Calculated properties

| Formula | Space group | Case | Theory | Remark | Result | observed |
|---|---|---|---|---|---|---|
| USbTe | P4/nmm | - | LDA (VWN) | - | net spin moment 0.84 μB per atom | saturation moment per atom = 0.64 μB (5 K, spontaneous moment from easy-axis magnetisation) |
| CePd2Zn3 | P6/mmm | same cell size and shape as CeFe2Zn3 | PBEsol+SOC | - | net spin moment 0.00 μB per atom | - |
| V5WRu4 | P4/mmm | - | HSEsol | - | electronic DOS in a window of about ±0.2 eV centered on the Fermi energy 0.821 states/eV per atom | - |
| TiCo2Al | Fm-3m | on the lattice of TiPt2Al | DFT-r2SCAN | doubtful | average nearest-neighbor distance 2.703 Å; mean Co-site bond distance (CN = 8) 2.703 Å | - |
| SrSiTaVO8 | P3 | - | DFT-r2SCAN | - | calculated band-gap energy 3.37 eV | - |
| Li3NbSeTe3 | R3m | - | DFT-HSE06 | - | ΔEf -0.89 eV/atom | - |
| rock-salt TaC | Fm-3m | - | MACE-MPA-0 (machine-learned potential) | without LO-TO splitting | top zone-centre optical mode 448 cm^-1 | - |
| Ta5W4Mo | P4/mmm | - | r2SCAN-L | - | V/N 17.0 Å³ per atom | - |
| LuCuO2 | P6_3/mmc | - | DFT-PBEsol | - | lowest optical phonon frequency at Γ (imaginary shown as negative) 26.66 cm^-1; mean clamped-ion dielectric constant 5.202; long-wavelength refractive index n∞ averaged over polarisation directions 2.281; refractive index difference ne − no -0.153 | - |
| Ni6FeCo5 | Immm | - | DFT-PBEsol | - | crystallographic density Dx 9.144 g/cm³; average nearest-neighbor distance 2.408 Å; lattice parameter a 4.127 Å; cell parameter along the b axis 4.993 Å; c lattice constant 12.38 Å; mean Ni-site bond distance (CN = 8) 2.412 Å | - |
| Cd3Be2Se4Te | Imm2 | - | DFT-r2SCAN | - | V/N 24.5 Å³ per atom | - |
| WZrS2Se2 | P3m1 | - | optB88-vdW | - | electronic DOS in a window of about ±0.2 eV centered on the Fermi energy 0.311 states/eV per atom | - |
| Co3Pt5 | Cmmm | spin-polarized, FM | DFT-PBEsol | - | net spin moment 0.91 μB per atom | - |
| Ga3AlN4 | Cm | - | LAK | - | ΔEf -0.92 eV/atom | - |
| Co3GeTe4 | I-42m | - | PET-OMat-S (machine-learned potential) | - | single-crystal elastic constant C44 16.61 GPa; isotropic Poisson ratio (VRH) 0.321; polycrystalline longitudinal sound velocity 2.832 km s⁻¹; transverse acoustic velocity vT in polycrystalline form 1.453 km s⁻¹; Debye temperature ΘD from the average sound velocity 165.1 K | - |
| Hf3ZrO8 | I-42m | (001) biaxial strain, ε = -1% | DFT-r2SCAN | - | calculated band-gap energy 5.11 eV | - |
| WNiRu | Cmmm | - | DFT-r2SCAN | - | ΔEf 0.10 eV/atom | - |
| Co3Au3Ag2 | Pm | - | DFT-HSE06 | doubtful: it includes the strain energy of another functional's geometry | ΔEf 0.06 eV/atom | - |
| CdGa3 | Cmmm | -2% uniaxial strain parallel to [010] | DFT-r2SCAN | - | V/N 19.0 Å³ per atom | - |
| silver(I) dicyanamide | Cmcm | [001] axis strained by +2%, remaining dimensions unchanged | TPSSh | - | calculated band-gap energy 3.73 eV | - |
| Mo4AlGeC2 | P-6m2 | +2.4% biaxial strain in the (10-10) plane | DFT-r2SCAN | - | V/N 13.6 Å³ per atom | - |
| Cu4AgAl5 | P4/mmm | -2.4% uniaxial strain along [110] | DFT-HSE06 | - | calculated band-gap energy 0.00 eV | - |
| C6H14F2N2O10Sn2 | P-1 | 2 GPa | rVV10 | - | V/N 9.0 Å³ per atom | C6H14F2N2O10Sn2 (P-1) at ambient pressure: volume = 9.83 Å³/atom (diffraction) |
| C10H12O8 | P-1 | 6 GPa | DSH | - | calculated Eg^dir 6.629 eV | - |
| rock-salt plutonium monoarsenide | - | - | DFT (LDA) | - | net spin moment 2.47 μB per atom | saturation moment per atom = 0.175 μB |
| antifluorite Rb2O | Fm-3m | at 2 GPa | DFT-HSE06 | - | lattice parameter a 6.629 Å; crystallographic density Dx 4.263 g/cm³; average nearest-neighbor distance 2.870 Å; smallest first-neighbour distance of rubidium 2.870 Å; maximum distance from Rb to its first-shell neighbors 2.870 Å; volumetric change -6.288 % | Rb2O (cubic, Fm-3m) at ambient pressure: density = 4 g/cm³ (298 K); Rb2O (fluorite, Fm-3m) at ambient pressure: a = 6.74 Å (X-ray diffraction) |
| YPb2TaO6 | I4/m | at 6 GPa | DFT-HSE06 | - | calculated Eg^dir 3.228 eV | - |
| CuH2OCl | Pmma | - | DFT-PBEsol | - | ΔEf -0.73 eV/atom | - |
| CaSnS2 | P4/mmm | - | DFT (LDA) | doubtful: it includes the strain energy of another functional's geometry | relative energy vs. the P21/m polymorph -21.15 meV per atom | - |
| CrAl4 | I4/m | no spin | DFT (LDA) | doubtful: it includes the strain energy of another functional's geometry | total energy with respect to the ferromagnetically initialized calculation -1.61 meV per Cr atom | - |
| MgZn3Te4 | P3m1 | - | HSE06@PBE | - | calculated band-gap energy 2.21 eV | MgZn3Te4 (alloy, F-43m): band gap = 2.4 eV (UV-vis-NIR transmittance) |
| Cu2FeAlO4 | P-3m1 | - | PBEsol+SOC | - | calculated band-gap energy 0.00 eV | - |